Simulation summary

* HfCo2Ga [Fm-3m], -3% uniaxial strain along [111], other dimensions held: AM05 net magnetization 0.22 μB per atom [expt.: unstrained HfCo2Ga (Fm-3m): saturation moment per atom 0.15 μB]